Compound, Symmetry, Case, Method, Remark, Result, experiment
orthorhombic In2SiGeO7, #74, -, r2SCAN+D3(BJ)-ATM, -, hole mass (harmonic mean over directions) 4.441 m_e; highest zone-centre vibration of the computed cell 874.5 cm⁻¹, -
tetragonal TaAgCo2, #123, -, PET-OMat-S (machine-learned potential), -, volume 14.1 Å³/atom, -
hexagonal diamond Si, -, +2% (11-20) biaxial strain, SCC-DFTB (tight binding), -, lowest optical phonon at the zone centre (negative if imaginary) 128.6 cm⁻¹, -
trigonal Bi4S3OCl4, #156, -, DFT-PBEsol, doubtful: it includes the strain energy of another functional's geometry, formation energy -0.70 eV/atom, -
tetragonal In3O4I, #123, -, DFT-PBEsol, -, lowest optical phonon at the zone centre (negative if imaginary) -158.6 cm⁻¹, -
chalcopyrite ZnSiP2, I-42d, -, DFT-PBEsol, -, lowest optical phonon at the zone centre (negative if imaginary) 101.5 cm⁻¹; mean lattice thermal conductivity at 300 K 26.87 W/(m K); lattice thermal conductivity across the c axis at 300 K 26.21 W/(m K); lattice thermal conductivity along the c axis at 300 K 28.19 W/(m K); mean lattice thermal conductivity at 300 K with a single isotope of each element 27.85 W/(m K), -
rhombohedral AlBAs2, #160, -3% axial strain along [1-100] at fixed cross-section, CHGNet 0.3.0 (machine-learned potential), -, "energy relative to the unstrained cell 5.776 meV/atom; uniaxial stress, positive in tension -3.273 GPa", -
tetragonal Y4Sc, #87, -, r2SCAN+SOC, -, density of states within about 0.2 eV of the Fermi level 1.713 states/eV per atom, -
rhombohedral Al2TeSe, #160, -, MACE-MPA-0+D3(BJ) (machine-learned potential), -, elastic constant C44 11.94 GPa; Poisson's ratio (Hill average) 0.268, -
NiCoS2, P-4m2, -, DFT (LDA), -, magnetic moment 0.00 μB/atom, -
monoclinic LuBiO4, #13, -, ωB97X, -, computed smallest direct gap 6.764 eV, -
tetragonal BeHg3S4, #121, -0.5% (001) biaxial strain, DFT (r2SCAN), -, "energy relative to the unstrained cell 0.231 meV/atom; mean in-plane stress, positive in tension -0.332 GPa", -
tetragonal Ti3Al, #139, -, DFT-PBEsol, -, resistivity from phonons at 300 K (in the basal plane) 37.66 μΩ cm; resistivity from phonons at 300 K (along c) 105.9 μΩ cm; electron-phonon coupling constant λ 0.456; electrons' mean free path at 300 K 2.856 nm, "Ti3Al (P63/mmc): resistivity 118 μΩ cm (295 K), resistivity 210 μΩ cm"
cubic V3PdN, #221, -, DFT-PBEsol, -, density of states within about 0.2 eV of the Fermi level 0.953 states/eV per atom; shear modulus (Hill average) 115.7 GPa; Young's modulus (Hill average) 301.1 GPa; elastic constant C11 437.0 GPa; elastic constant C12 160.3 GPa; elastic constant C44 102.6 GPa, -
tetragonal KCuCl2, #122, -, DFT-PBEsol, without LO-TO splitting, highest zone-center phonon 273 cm-1, -
trigonal SrOs2O6, #162, +0.5% (0001) biaxial strain, hybrid DFT (HSE06), -, "energy relative to the unstrained cell 0.646 meV/atom; mean in-plane stress, positive in tension 1.416 GPa", -